| crystal | symmetry | theory | mean atomic volume [Å³ per atom] | experiment |
|---|---|---|---|---|
| LiPdH3 | Pm-3m | PBEsol | 8.3 | - |
| Ba6S15SeV4 | R3c | r2SCAN | 29.7 | - |
| Mg2Si | Fm-3m | r2SCAN | 21.1 | volume = 21.34 Å³/atom (diffraction) |
| GeHfO8Ti2 | I-42m | r2SCAN | 10.1 | - |
| CrF3O3RbV | Cc | r²SCAN+U | 14.0 | - |
| LiTiOF3 | P21 | r²SCANh | 10.7 | - |
| Ag5CrGa5Mn4Te15 | Cm | HSE06 | 31.4 | - |
| antifluorite dilithium telluride | - | r2SCAN | 23.0 | volume = 22.93 Å³/atom (diffraction) |
| CaLa3Te4 | Pm-3m | r²SCAN+rVV10 | 33.4 | - |
| nickel(II) niobate (NiNb2O6) | P2_1/c | r²SCAN+U | 11.4 | NiNb2O6 (Pbcn): volume = 11.16 Å³/atom (diffraction) |
| TlAgAlOF5 | Imma | r²SCAN+rVV10 | 14.8 | - |
| PbZr2O2 | I4/mmm | r2SCAN | 16.3 | - |
| Hf3O8Rb2 | P2_1/m | HSE06 | 15.6 | - |
| Sr4Ag2HgCd3V6O24 | P1 | r2SCAN | 14.6 | - |
| MnRuSn | P4/nmm | r2SCAN | 18.2 | - |
| LiMgNbO4 | Imma | r²SCANh | 11.2 | - |
| Al2S4V | R-3m | r²SCAN+rVV10 | 19.9 | - |
| KS3Y2 | P-3m1 | r2SCAN | 24.1 | - |
| CeHf7O16 | P1 | HSE06 | 11.4 | - |
| Ge3Si | P3m1 | HSE06 | 22.1 | - |
| N5ScZr4 | I4/m | r2SCAN | 11.9 | - |
| Ca3O4Y | Cmmm | r2SCAN | 13.7 | - |
| IrLa2O7Ru | Imma | SCAN | 13.0 | - |
| AlCo3O6 | R3 | r2SCAN | 8.5 | - |
| BiPbTe4 | R-3m | r²SCANh | 35.8 | - |
| Mn7Sb2S10 | C2/m | r²SCAN+rVV10 | 19.4 | - |
| NbGeSb | P4/nmm | vdW-DF-cx | 18.8 | - |
| MnVF4 | P2/m | r²SCAN+U | 13.1 | - |
| MgNSc3 | Pm-3m | r2SCAN | 18.4 | - |
| As2CdHgP2 | C222_1 | r²SCAN+rVV10 | 23.3 | - |
| bismuth(III) fluoride (BiF3) | P6_3/mmc | r2SCAN | 12.9 | BiF3 (Fm-3m): volume = 12.10 Å³/atom (295 K, diffraction) |
| calcite-type ScBO3 | R-3c | HSE06 | 10.0 | volume = 9.93 Å³/atom (diffraction) |